Computed values

Compound, Space group, System, Method, Cell volume per atom [Å³/atom], experiment
NaMgAs, "P4/nmm, no. 129", -, revPBE, 24.1, volume = 23.18 Å³/atom (diffraction)
MgSiO3, Cm, at 10 GPa, rigid-ion Morse (force field), 9.5, MgSiO3 (Pbca) at ambient pressure: volume = 10.41 Å³/atom (diffraction)